Computed values

[PBEsol] Ag₂TeO₃ (C2/m), -3% uniaxial strain along [100]: average volume per atom = 18.2 Å3/atom; vs experiment: unstrained Ag2TeO3 (P21/c): volume 15.13 Å³/atom (diffraction)
[PBE] Pd₄GeSi₃ (R3): average volume per atom = 15.0 Å3/atom
[PET-OMat-S (machine-learned potential)] AlGaInP₃ (Imm2): elastic Debye temperature θD = 386.7 K
[PET-OMat-S (machine-learned potential)] W₂NbZrN₄ (Pmm2): compression modulus = 331 GPa
[PBE] MgCdSSe (P3m1), +0.5% uniaxial strain along [1-100]: lattice parameter a = 4.223 Å, c = 13.68 Å, volumetric mass density = 3.908 g/cm3, average nearest-neighbor distance = 2.535 Å, shortest bond length from Cd to its first coordination sphere = 2.570 Å, d_max from Cd to its first coordination shell = 2.673 Å
[PBE] L12 NbRu3 (Pm-3m), -2.4% biaxial strain in the (001) plane (remark: without LO-TO splitting): top zone-centre optical mode = 216 1/cm
[PBE+D3(BJ)] W2V2Se7Te (P3m1): ΔHf = -0.55 eV/atom
[PBE] AlGaP₂ (P3m1), +2.4% biaxial strain in the (11-20) plane (remark: doubtful): average electron effective mass = 0.30 m_e
[PBEsol] GaKSe₂ (I4̄2d), +1.6% biaxial strain in the (001) plane: average volume per atom = 28.6 Å3/atom
[PBEsol] InScO₃ (P6₃/mmc): average volume per atom = 12.9 Å3/atom
[PBE] ScBSb₂ (Cm): calculated band gap = 0.00 eV
[MACE-MPA-0 (machine-learned potential)] Y₂O₃ (P4₂/mcm): ΔHf = -3.38 eV/atom; vs experiment: Y2O3 (C): formation enthalpy -1905.3 kJ/mol (298 K)
[PBEsol] NbMoN₂ (I4₁/amd): volumetric mass density = 8.834 g/cm3, average nearest-neighbor distance = 2.154 Å, lattice parameter a = 4.342 Å, c = 8.650 Å, shortest interatomic distance involving Mo = 2.148 Å
[RPBE+SOC] D022 Al₃Mo: density of states within about 0.2 eV of the Fermi energy = 0.780 states/eV per atom, Fermi velocity averaged over the Fermi surface = 3.026 10⁵ m/s
[HSE06] SiGe (P6₃mc), -1.5% biaxial strain in the (11-20) plane: calculated band gap = 0.59 eV; vs experiment: Si0.5Ge0.5 (alloy, amorphous): optical gap 1.43 eV (film, hydrogenated a-Si,Ge:H, about 50 at.% Ge, magnetron sputtered, Tauc plot)
[r2SCAN] Co₄NbTa (P6̄m2): density of states within about 0.4 eV of the Fermi energy = 1.315 states/eV per atom, DOS spin polarization near EF = -13.39 %, largest single-site spin moment (m_max) = 1.379 μB
[PBEsol] AlIn₂AsSb₂ (P3m1), +1.6% biaxial strain in the (0001) plane: lattice parameter a = 4.484 Å, c = 10.77 Å, volumetric mass density = 5.092 g/cm3, average nearest-neighbor distance = 2.699 Å, shortest bond length from As to its first coordination sphere = 2.651 Å, d_max from As to its first coordination shell = 2.658 Å
[LDA] Ti₃Hf₂CN₄ (C2/m): density of states within about 0.2 eV of the Fermi energy = 0.357 states/eV per atom
[GFN1-xTB (tight binding)] TaSi₄C₅ (P3m1): density of states within about 0.2 eV of the Fermi energy = 0.356 states/eV per atom
[rev-vdW-DF2] WTaN₂ (Pmm2), -1.5% biaxial strain in the (100) plane: density of states within about 0.2 eV of the Fermi energy = 0.393 states/eV per atom, Fermi velocity averaged over the Fermi surface = 5.334 10⁵ m/s, E_strained − E_unstrained = 11.55 meV per atom, average in-plane stress (tensile positive) = -12.19 GPa
[GFN1-xTB (tight binding)] In₃PAs₂ (Cmc2₁): softest optical mode frequency at q = 0 (negative if unstable) = 25.64 1/cm
[LDA] rock-salt CdTe (Fm-3m): average volume per atom = 26.3 Å3/atom; vs experiment: CdTe (F-43m): volume 34.01 Å³/atom (diffraction)
[PBEsol] bcc Mo: average volume per atom = 15.5 Å3/atom; vs experiment: volume 15.58 Å³/atom (diffraction)
[MACE-MPA-0 (machine-learned potential)] MoSnO₄ (Cmmm), +1.5% biaxial strain in the (001) plane, other dimensions held: E_strained − E_unstrained = 6.212 meV per atom, average in-plane stress (tensile positive) = 5.114 GPa